According to r2SCAN meta-GGA, YLuS3 (space group R32) has an orientationally averaged effective hole mass (harmonic average) of 0.631 m₀.
According to DFT-LDA, the Va_{K}^{0} defect (9-fold site) in K3P (space group P63/mmc) (simulation box of 24 atoms) has a largest local magnetic moment (spin contribution) of 0.080 μB.
According to DFT (PBE), Li3PSe2S2 (space group Fmm2) (remark: doubtful) has a conduction-band effective mass of 1.10 m₀.
According to DFT (PBEsol), the (110) surface of Ta (space group Im-3m) (11.6 Å film) has a surface energy per unit area of 2.59 J m-2. In experiments on Ta (bcc, Im-3m), the mean surface energy is 2.9 J/m² (value for 0 K).
According to rev-vdW-DF2, the (001) surface of HfTiO4 (space group C2/m) (14.5 Å film) (remark: doubtful: it includes the strain energy of another functional's geometry) has a surface energy per unit area of 1.05 J m-2.
According to DFT (PBEsol), a (010) film of LaYO3 (about 8 Å thick (on the ordered crystal's own axes), with Lu for the outermost La) has an average nearest-neighbor distance ⟨dNN⟩ of 2.150 angstrom, a vertical height h between the lowest and highest atoms of 5.971 angstrom and a distance from a substituent to the closest unsubstituted atom of the slab of 2.096 angstrom.
According to r2SCAN meta-GGA, the (100) face of SrCl2 (space group Pnnm) (slab thickness = 13.2 Å) has an average nearest-neighbor distance ⟨dNN⟩ of 2.857 angstrom, a z_max − z_min of the slab's atomic positions of 12.06 angstrom and a shortest interatomic distance of 2.812 angstrom.
According to DFT (PBE), the (010) face of ordered Sn0.5Si0.5O2 (space group Cmmm) (slab thickness = 9.8 Å) has an average nearest-neighbor distance ⟨dNN⟩ of 1.863 angstrom, a z_max − z_min of the slab's atomic positions of 8.839 angstrom and a shortest interatomic distance of 1.737 angstrom.
At the B3LYP level, a neutral As vacancy (next to 1 As, 2 Os and 1 Ru) in OsRuAs4 (space group P2/m) (24-atom cell) shows a theoretical max. energy gap near EF of 0.566 eV and a theoretical energy separation between the highest filled and lowest empty states of 0.000 eV.
At the DFT (PBEsol) level, the Ag_{Cu} defect in Al2Cu (space group P-3m1) (1 out of 9) (remark: doubtful) shows a DOS within ~0.4 eV of EF of 0.254 states/eV per atom.
According to DFT (PBEsol), Ge substituting for N (site 1 of 4) in YSc2N3 (space group P2/m) (16.7% Ge) has a unit-cell parameter a of 5.713 angstrom, a b of 3.268 angstrom, a lattice parameter c of 8.843 angstrom, a mean dopant-site bond length (CN = 6) of 2.733 angstrom and an atomic volume change ΔΩ/Ω0 of 12.07 %.
At the DFT (PBE) level, the (110) surface of CaHF (space group F-43m) (11.5 Å film) (remark: doubtful: it includes the strain energy of another functional's geometry) shows a surface energy per unit area of 0.53 J m-2.
At the LDA (VWN)+SOC level, a nanosheet of YCl (space group R-3m) (2 monolayers) shows a DOS within ~0.2 eV of EF of 1.736 states/eV per atom.
According to DFT (PBE), a (001) film of MoAs (about 10 Å thick) has a work function Φ of 3.54 eV.
According to SevenNet-0 (machine-learned potential), YScAl3N5 (space group Cm) has a ΔHf of -1.31 eV/atom.
According to DFT (PBE), the Ge_{P} defect (site 2 of 2) in Lu4P2S3 (space group P-6m2) (1 out of 6) has a unit-cell parameter a of 8.151 angstrom, a lattice parameter c of 3.700 angstrom, a mean dopant-site bond length (CN = 6) of 3.120 angstrom and an atomic volume change ΔΩ/Ω0 of 1.299 %.
At the DFT-LDA level, a sheet of 3R-MoS2 (space group R3m) (5 layers) shows a theoretical lowest direct bandgap of 1.470 eV.
At the DFT-LDA level, the (100) face of Hf2Ta3 (space group C2/m) (slab thickness = 20.7 Å) shows a work function Φ of 3.62 eV.
According to DFT (PBEsol), Sn substituting for Ga in YGaAlN3 (space group Cc) (16.7% Sn) has a unit-cell parameter a of 10.31 angstrom, a b of 5.824 angstrom, a lattice parameter c of 5.163 angstrom, a mean dopant-site bond length (CN = 4) of 2.052 angstrom and an atomic volume change ΔΩ/Ω0 of 1.578 %.
At the WC level, HfTi3S8 (space group Cmmm) shows a cell volume per atom of 19.8 Å³ per atom.
At the DFT (PBEsol) level, the In_{Sc}^{0} defect in ScZnInO4 (space group R3m) (biaxially strained by +3% in the (0001) plane, supercell of 28 atoms, pure-element chemical potentials) shows a formation enthalpy of 4.79 eV.
At the HSE06@PBE level, the (10-11) face of akimotoite (MgSiO3) (slab thickness = 15.6 Å) shows a conduction band minimum below the vacuum level of 1.74 eV.
At the r2SCAN meta-GGA level, a nanosheet of BN (space group P-6m2) (3 monolayers) shows a theoretical lowest direct bandgap of 5.214 eV. Measurements on BN (hexagonal layered, P63/mmc) find a smallest direct gap of 6.36 eV (film, 300 K, photocurrent excitation spectroscopy).
At the r2SCAN meta-GGA level, a nanosheet of ordered GaTe0.5Se0.5 (space group P3m1) (3 monolayers) (remark: doubtful) shows a conduction band minimum below the vacuum level of 3.71 eV.